Computed values

PrMn2Ge2 (I4/mmm) by PBEsol+SOC (remark: doubtful: the run may have ended in a false, metastable or unconverged electronic or spin state) → density of states within about 0.4 eV of the Fermi level 1.929 states/eV per atom, largest spin moment on one atom 1.928 μB, largest orbital moment on one atom, in size 2.112 μB; vs experiment: ordered moment = 3.23 μB (for Mn, 10 K, neutron diffraction)
EuIr2Ge2 (Fmmm) by HSE06 → density of states within about 0.4 eV of the Fermi level 0.253 states/eV per atom, spin polarisation near the Fermi level 16.32 %, largest spin moment on one atom 6.942 μB
KHg2-type SrAl2 by TM → density of states within about 0.4 eV of the Fermi level 0.353 states/eV per atom
HfMgB4 (P6/mmm), 1 + 1 superlattice by HSE12s → density of states within about 0.4 eV of the Fermi level 0.113 states/eV per atom
HfTi3Zn4 (I4/mmm) by PBEsol+SOC → density of states within about 0.4 eV of the Fermi level 0.944 states/eV per atom
IrRhPt10 (I4/mmm), +3% biaxial strain in the (001) plane by r²SCAN+rVV10+SOC → density of states within about 0.4 eV of the Fermi level 1.368 states/eV per atom
HfZr2Rh6Ga3 (Immm) by PBEsol → density of states within about 0.4 eV of the Fermi level 0.306 states/eV per atom, shear modulus (Hill average) 76.73 GPa, Young's modulus (Hill average) 204.6 GPa, highest zone-centre vibration of the computed cell 226.0 cm⁻¹, energy of mixing from HfRh2Ga and ZrRh2Ga in the I4/mmm structure -0.156 meV/atom, Poisson's ratio (Hill average) 0.333
HfV2Rh9 (P-3m1), +0.8% biaxial strain in the (0001) plane by r2SCAN → density of states within about 0.4 eV of the Fermi level 0.690 states/eV per atom, energy relative to the unstrained cell 3.152 meV/atom, mean in-plane stress, positive in tension 4.417 GPa